Simulation summary

When LiGaO2 (Pna21) is measured, the band gap is 5.2 eV. With HSE06 with spin-orbit coupling, we obtain for β-LiGaO2 (on the r2SCAN structure) a calculated least direct gap of 5.09 eV.

Calculations on zinc blende MgS with HSE06 yield a calculated least direct gap of 4.52 eV.

With HSE06, we obtain for tetragonal Ba2ZrS4 [No. 139] (on the r2SCAN+rVV10 structure) a calculated least direct gap of 1.52 eV.

When Er2S3 (P21/m) is measured, the band gap is 2.58 eV (monoclinic, single crystal). With r2SCANh, we obtain for delta-Er2S3 (remark: 4f levels left out) a calculated least direct gap of 2.37 eV.

Calculations on hexagonal NiS with r2SCAN yield a calculated least direct gap of 1.03 eV.

With HSE06, we obtain for monoclinic Ba2B6O9(OH)4 [No. 4] a calculated least direct gap of 7.15 eV.

Calculations on monoclinic SbTeI [No. 12] with r2SCANh yield a calculated least direct gap of 1.81 eV.

Calculations on monoclinic Ba2V2Te2O11 [No. 11] with r2SCANh yield a calculated least direct gap of 4.41 eV.

With HSE06 with spin-orbit coupling, we obtain for TlInP2Se6 [P-1] (on the r2SCAN+rVV10 structure) a calculated least direct gap of 2.29 eV.

With B3LYP, we obtain for rhombohedral CsYTe3O8 [No. 148] a calculated least direct gap of 5.13 eV.

In experiments on Bi2Hg3S2Cl8 (C2/m), the band gap is 3.26 eV (optical measurement). Calculations on monoclinic Bi2Hg3S2Cl8 [No. 12] (on the r2SCAN+rVV10 structure) with r2SCANh yield a calculated least direct gap of 4.11 eV.

When KIO3 (P1) is measured, the optical gap is 4.02 eV (single crystal, 298 K, optical absorption edge). Calculations on rhombohedral KIO3 with PBE0 yield a calculated least direct gap of 4.66 eV.